First-principles data

| compound | symmetry | case | method | remark | result | experiment |
|---|---|---|---|---|---|---|
| barium indium oxide Ba2InO | Cmcm | - | r2SCAN+rVV10 | - | hyperbolic bandwidth 0.25 eV; chroma in the L*a*b* color space 7; CIELAB lightness 75; a* -2; colour coordinate b* 7; plasma energy (minimum over polarisation directions) 0.89 eV | - |
| Ta2Ru4ZnSn | P4/mmm | (112) surface | DFT (r2SCAN) | - | surface energy σ 2.46 J m-2 | - |
| WRu6Ir | P-6m2 | - | DFT (r2SCAN) | - | net magnetization 0.00 μ_B/atom | - |
| Na2BiTi2TaO3F12 | Cc | - | r2SCANh | - | V/N 14.4 Å³ per atom | - |
| strontium tungsten oxide SrW2O6 | P1 | - | r2SCAN+U | - | D_calc 7.73 g/cm³ | - |
| Cs4Ga2SnTe8Zn | Cc | - | hybrid DFT (HSE06) | - | calculated electronic band gap 1.30 eV | - |
| 1T-titanium diselenide | - | - | optB86b-vdW | - | V/N 21.5 Å³ per atom | volume 21.80 Å³/atom (diffraction) |
| nickel tantalate | P321 | - | r2SCAN+U | without LO-TO splitting | ω_max(Γ) 872 cm^-1 | - |